DFT results

Within GW (G0W0@PBE), rock-salt calcium monoselenide (external pressure of 2 GPa) is found to have a calculated minimum direct band gap of 4.548 eV. In the lab, CaSe (NaCl structure, Fm-3m) at ambient pressure shows a smallest direct gap of 4.9 eV (2 K, at X). Within GW (G0W0@PBE), zincite (zinc monoxide) (biaxial ε$_∥$ = -0.75%, (0001) plane) is found to have a calculated minimum direct band gap of 2.034 eV. In the lab, unstrained ZnO (hexagonal, P63mc) shows a band gap of 3.3 eV. Mg3Sb2 [P-3m1] was studied in PBE0@PBE, where its calculated minimum direct band gap equals 2.374 eV. carobbiite (potassium fluoride) (biaxial ε$_∥$ = +2%, (001) plane) was studied in PBE0@PBE, where its calculated minimum direct band gap equals 8.998 eV. Experimentally, unstrained KF (rocksalt, Fm-3m) has a band gap of 10.9 eV (80 K, direct, Γ15(3/2)-Γ1 interband threshold, optical absorption). Within DFT-HSE06, Hf1 Ni1 Si1 [F$\bar{4}$3m] is found to have a calculated minimum direct band gap of 1.589 eV. zinc-blende aluminum monophosphide (biaxial ε$_∥$ = +2%, (001) plane) was studied in GW (G0W0@PBE), where its calculated minimum direct band gap equals 3.835 eV. When unstrained AlP (F-43m) is measured, the smallest direct gap is 3.62 eV (experimental value from Madelung's handbook). rock-salt BaO [Fm-3m] was studied in HSE06@PBE, where its calculated minimum direct band gap equals 3.333 eV. When BaO (Fm-3m) is measured, the smallest direct gap is 3.98 eV (NaCl type, single crystal, 2 K, direct gap at X point). Within PBEsol+D3(BJ)+SOC, zinc-blende aluminium arsenide [F$\bar{4}$3m] (uniaxial strain ε = +0.5% along [111]) is found to have a calculated minimum direct band gap of 1.784 eV. Measurements on unstrained AlAs (zincblende, F-43m) find a smallest direct gap of 3.03 eV (300 K, excitonic gap, high impurity content, photoluminescence). GeSiO4 [I-4] was studied in HSE06@PBE, where its calculated minimum direct band gap equals 6.853 eV. scheelite SrWO4 [I41/a] was studied in HSE06@PBE, where its calculated minimum direct band gap equals 6.215 eV. B1 Ga1 P1 Sb1 [P3m1] (-4.5% [0001] uniaxial strain, lateral dimensions fixed) was studied in HSE06@PBE, where its calculated minimum direct band gap equals 1.239 eV. Within GLLB-SC, InAlN2 [R-3m] (on the lattice of ScAlN2) is found to have a calculated minimum direct band gap of 4.386 eV. Experimentally, Al0.5In0.5N (alloy, wurtzite, P63mc) has an optical gap of 2.56 eV (film, sputtered on sapphire, degenerate n-type 10^20-10^21 cm-3, Burstein-Moss shifted).